TbAs in Fm-3m
functional: PBEsol
cell volume per atom: 23.9 A^3/atom
measured: volume = 24.73 Å³/atom (diffraction)

V2O3 in R-3m, at 4 GPa
functional: PBE
cell volume per atom: 16.6 A^3/atom
measured: V2O3 (R-3c) at ambient pressure: volume = 9.88 Å³/atom (diffraction)

NbSi4Ti3 in No. 47
functional: LDA
cell volume per atom: 14.2 A^3/atom

fcc nickel
functional: PBEsol
cell volume per atom: 10.4 A^3/atom
measured: volume = 10.94 Å³/atom (diffraction)